According to r2SCAN + spin-orbit coupling, Ca2SeCl2 (R-3m) has an Eg (r2SCAN+SOC) of 3.61 eV.
At the DFT (r2SCAN) level, Mg2Ru2Ge (P4/mbm) shows a Ru 4d projected DOS at the Fermi level (states/eV per Ru atom) of 0.95, a Ge 4s projected DOS at the Fermi level (states/eV per Ge atom) of 0.007 and a Ge 4p projected DOS at the Fermi level (states/eV per Ge atom) of 0.087.
According to DFT (r2SCAN), CrNi12Pt3 (P4/mmm) has a ΔHf of -0.05 eV per atom.
At the r2SCAN+U level, FeAs2O4 (P42/mbc) shows an O 2p orbital occupancy per atom of 4.9 and an occupied O 2p band centre relative to the VBM of -4.57 eV.
At the r2SCAN+U+rVV10 level, CsTlNiBr4 (P21/m) shows a dNN(Ni–Br) of 2.38 Å, a dNN(Tl–Br) of 3.33 Å and a dNN(Cs–Br) of 3.56 Å.
According to DFT (r2SCAN), Sc3RuAl3Si2 (P-62m) has a Sc 3d orbital occupancy per atom of 1.9, an EF-referenced center of mass of the occupied Sc 3d partial DOS of -2.12 eV, a Ru 4d orbital occupancy per atom of 7.6, an EF-referenced center of mass of the occupied Ru 4d partial DOS of -2.14 eV, an Al 3p orbital occupancy per atom of 2.3 and an EF-referenced center of mass of the occupied Al 3p partial DOS of -3.55 eV.
At the DFT (r2SCAN) level, YBi2SbO8 (Cmmm) shows a dNN(Sb–O) of 2.00 Å, a dNN(Bi–O) of 2.18 Å and a dNN(Y–O) of 2.23 Å.
At the r2SCAN+rVV10 level, La6Bi2AsSe3 (C2/m) shows a volume of 31.0 Å³/atom.
At the r2SCAN+rVV10 level, C6H4Cl2CuN2S (P21/m) shows a dE_g/dP of -52.2 meV/GPa, a calculated slope of Eg versus the natural logarithm of volume of 0.97 eV, a calculated hydrostatic deformation potential of the lowest direct gap (dE/d ln V) of 0.67 eV, a logarithmic volume derivative of the magnetic moment of 0.05 and a bulk modulus (K) of 18.7 GPa.
At the DFT (r2SCAN) level, Hg2PO3F (Ibam) shows a volume of 17.8 Å³/atom. Measurements on it find a volume of 17.48 Å³/atom (298 K, diffraction).
At the DFT (r2SCAN) level, La2Ni3IrGe4 (P4mm) shows a mean atoms-in-molecules (AIM) charge on La of 1.57 e, a mean atoms-in-molecules (AIM) charge on Ni of -0.38 e, a mean atoms-in-molecules (AIM) charge on Ir of -1.29 e and a mean atoms-in-molecules (AIM) charge on Ge of -0.18 e.
At the r2SCAN+rVV10 level, TlPbSnBr5 (C2/c) shows a dNN(Sn–Br) of 2.74 Å, a dNN(Pb–Br) of 2.99 Å and a dNN(Tl–Br) of 3.19 Å.
According to DFT (r2SCAN), LaYPdGa (Amm2) has an elastic modulus c44 of 22.3 GPa, an elastic modulus c55 of 26.1 GPa and an elastic modulus c66 of 34.3 GPa.
According to DFT (r2SCAN), WMo2 (Cmcm) has a ⟨ε2^inter⟩ (800–2500 nm) of 23.
At the r2SCAN + spin-orbit coupling level, Rb2KHgF5 (Immm) shows a hole-band spin splitting of 0.00 meV, a valence-band spin-splitting coefficient α of 0.00 eV Å, a conduction-band spin splitting of 0.00 meV and a spin-splitting parameter α of the conduction band of 0.00 eV Å.
At the DFT (r2SCAN) level, LaNi4Sn (Cmmm) shows a zz component of the La electric-field-gradient tensor in its principal axis system of 5.90 ×10²¹ V/m², an EFG asymmetry (La) of 0.52, a modulus of the lanthanum nuclear quadrupole coupling e²Qq/h of 29.4 MHz, a highest La NQR frequency of 6.11 MHz, a zz component of the Sn electric-field-gradient tensor in its principal axis system of -5.00 ×10²¹ V/m² and an EFG asymmetry (Sn) of 0.86.